Within Stillinger-Weber (force field), Cd4S2SeTe (P3m1, no. 156) is found to have a volume of 27.6 Å³/atom.
Within DFT-PBEsol, CrMn2Ni3P3 (Amm2, no. 38) ((010) plane strained biaxially by -3%) is found to have a volume of 10.8 Å³/atom.
CuSn3O4 (Fmm2, no. 42) was studied in PBE+D3(BJ), where its volume equals 17.0 Å³/atom.
CSi7 (Amm2, no. 38) was studied in DFT-r2SCAN, where its volume equals 17.4 Å³/atom.
Ga3B3N5As (P3m1, no. 156) ((0001) plane strained biaxially by -1.6%) was studied in PBE+D3(BJ), where its volume equals 9.6 Å³/atom.
Within DFT-r2SCAN, SiSn (Cm) is found to have a volume of 26.9 Å³/atom.
Within DFT-PBE, Co2PtNi9 (P4/mmm) is found to have a volume of 11.3 Å³/atom.
Within DFT-PBE, HfSnS4 (P-4m2, no. 115) is found to have a volume of 22.1 Å³/atom.
NbRe2 (I4/mmm, no. 139) was studied in DFT-PBE, where its volume equals 15.9 Å³/atom.
BaCa3 (Fm-3m, no. 225) was studied in DFT-PBE, where its volume equals 44.6 Å³/atom.
chalcostibite-type copper antimony diselenide ((010) plane strained biaxially by -2%) was studied in DFT-PBE, where its volume equals 23.9 Å³/atom.
GeSi3O8 (C2, no. 5) was studied in DFT-PBEsol, where its volume equals 14.8 Å³/atom.
SiC (I-4m2) (-1% biaxial strain in the (001) plane) was studied in PBE+D3(BJ)-ATM, where its volume equals 10.4 Å³/atom. Experimentally, unstrained SiC (R3m) has a volume of 10.36 Å³/atom (diffraction).
Within DFT-PBEsol, rock-salt VC (Fm-3m) (+2% biaxial strain in the (001) plane) is found to have a volume of 9.0 Å³/atom. Experimentally, unstrained VC (Fm-3m) has a volume of 9.14 Å³/atom (diffraction).
Within MACE-MPA-0 (machine-learned potential), SnSiO4 (P6_3, no. 173) is found to have a volume of 19.8 Å³/atom.
Cu2PbO2 (C2/c, no. 15) ((010) plane strained biaxially by -1.5%) was studied in SevenNet-0 (machine-learned potential), where its volume equals 15.3 Å³/atom. Experimentally, unstrained Cu2PbO2 (C2/c) has a volume of 15.08 Å³/atom (diffraction).